Calculated properties

| Formula | Symmetry | System | Theory | Remark | Result | experiment |
|---|---|---|---|---|---|---|
| B27 SiTi | - | -1% [100] uniaxial strain | LDA | - | density of states within about 0.2 eV of the Fermi level 0.290 states/eV per atom; energy relative to the unstrained cell 0.841 meV/atom; uniaxial stress, positive in tension -1.856 GPa | - |
| LiCu2 | P6/mmm | - | PBE | - | density of states within about 0.2 eV of the Fermi level 0.289 states/eV per atom; mean Fermi velocity 9.777 10⁵ m/s | - |
| Bi₃Ga₂In | I-4m2, no. 119 | ε_biax = +3% in the (001) plane | PBEsol | - | density of states within about 0.2 eV of the Fermi level 0.160 states/eV per atom | - |
| Al₃CuPt | P3m1, no. 156 | ε_biax = +2% in the (0001) plane | PBE | - | density of states within about 0.2 eV of the Fermi level 0.190 states/eV per atom; mean in-plane stress, positive in tension 4.882 GPa | - |
| BLaZn₃ | Pm-3m, no. 221 | under 4 GPa pressure | PBEsol | - | density of states within about 0.2 eV of the Fermi level 0.828 states/eV per atom | - |
| rock-salt CV | Fm-3m, no. 225 | - | PBE | - | density of states within about 0.2 eV of the Fermi level 0.567 states/eV per atom; mean Fermi velocity 4.647 10⁵ m/s; shear modulus (Hill average) 212.1 GPa; Young's modulus (Hill average) 517.0 GPa; elastic constant C11 643.6 GPa; elastic constant C12 138.2 GPa | shear modulus = 159 GPa, Young's modulus = 421.69 GPa (293 K) |
| Al₆TaTi | P4/mmm, no. 123 | - | r2SCAN | - | density of states within about 0.2 eV of the Fermi level 0.255 states/eV per atom | - |
| NTa | P6₃/mmc, no. 194 | with the lattice vectors of TcN | r2SCAN+rVV10 | - | density of states within about 0.2 eV of the Fermi level 0.210 states/eV per atom; mean Fermi velocity 5.570 10⁵ m/s | - |
| TiMoCo4 | F-43m | - | PBEsol | - | density of states within about 0.2 eV of the Fermi level 1.749 states/eV per atom | - |
| CdHg₄InSr₂ | R-3m, no. 166 | uniaxial [1-100] strain of +1.6%, laterally clamped | vdW-DF-cx | - | density of states within about 0.2 eV of the Fermi level 0.408 states/eV per atom; energy relative to the unstrained cell 1.553 meV/atom; uniaxial stress, positive in tension 1.063 GPa | - |
| InBPAs | Pmm2 | - | PBE | doubtful | density of states within about 0.2 eV of the Fermi level 0.086 states/eV per atom | - |
| Ir2Pt3PdSi3 | Amm2 | - | PBEsol | - | density of states within about 0.2 eV of the Fermi level 0.425 states/eV per atom | - |
| NiPt | P-6m2, no. 187 | - | vdW-DF-C09 | - | density of states within about 0.2 eV of the Fermi level 1.751 states/eV per atom; mean Fermi velocity 2.412 10⁵ m/s; spin polarisation near the Fermi level -75.21 %; largest spin moment on one atom 0.798 μB | Ni0.5Pt0.5 (alloy, Fm-3m): ordered moment = 0.28 μB (for Ni, magnetic diffuse neutron scattering) |
| As₃CoHf₃Ru₂ | Amm2, no. 38 | ε_biax = +0.75% in the (001) plane | PBE | - | density of states within about 0.2 eV of the Fermi level 0.500 states/eV per atom; energy relative to the unstrained cell 1.529 meV/atom; mean in-plane stress, positive in tension 2.322 GPa | - |
| Be2Ir4GaAl | R-3m | -0.8% biaxial strain in the (0001) plane | PBEsol | - | density of states within about 0.2 eV of the Fermi level 0.266 states/eV per atom; energy relative to the unstrained cell 2.205 meV/atom; mean in-plane stress, positive in tension -3.516 GPa | - |
| BaBi₂Co₂O | P4/mmm, no. 123 | ε_biax = -2.25% in the (001) plane | PBE | - | density of states within about 0.2 eV of the Fermi level 1.083 states/eV per atom; spin polarisation near the Fermi level -32.22 %; largest spin moment on one atom 1.318 μB; energy relative to the unstrained cell 7.315 meV/atom; mean in-plane stress, positive in tension -2.221 GPa | - |
| Sn3Ge2C | P3m1 | -1.2% biaxial strain in the (0001) plane | optB88-vdW | - | density of states within about 0.2 eV of the Fermi level 0.294 states/eV per atom; energy relative to the unstrained cell 2.504 meV/atom; mean in-plane stress, positive in tension -1.455 GPa | - |
| CuGeP₂ | I-42d, no. 122 | - | PBE | - | density of states within about 0.2 eV of the Fermi level 0.518 states/eV per atom | - |
| Co₃GePtSi₃ | R3, no. 146 | ε_biax = +2.4% in the (0001) plane | PBE | - | density of states within about 0.2 eV of the Fermi level 0.476 states/eV per atom; energy relative to the unstrained cell 12.40 meV/atom; mean in-plane stress, positive in tension 6.556 GPa | - |
| BCrFeP | Pmn2₁, no. 31 | - | r2SCAN | - | density of states within about 0.2 eV of the Fermi level 0.470 states/eV per atom; spin polarisation near the Fermi level 5.25 %; largest spin moment on one atom 1.567 μB | - |
| NiRu | P4/mmm, no. 123 | with the lattice vectors of NiFe | PBE | - | density of states within about 0.2 eV of the Fermi level 1.234 states/eV per atom; mean Fermi velocity 3.987 10⁵ m/s; largest spin moment on one atom 0.000 μB | - |
| FeIrReTi | P4mm, no. 99 | - | PBE | doubtful | density of states within about 0.2 eV of the Fermi level 0.643 states/eV per atom; mean Fermi velocity 3.088 10⁵ m/s; spin polarisation near the Fermi level -37.47 %; largest spin moment on one atom 1.910 μB | - |
| NbO₄V | Cmmm, no. 65 | ε_biax = +1.6% in the (001) plane | PBEsol | - | density of states within about 0.2 eV of the Fermi level 0.524 states/eV per atom; spin polarisation near the Fermi level 79.67 %; largest spin moment on one atom 1.447 μB; energy relative to the unstrained cell 5.986 meV/atom; mean in-plane stress, positive in tension 5.902 GPa | - |
| AgW₃ | P2/m, no. 10 | under 2.5 GPa pressure | WC | - | density of states within about 0.2 eV of the Fermi level 0.652 states/eV per atom | - |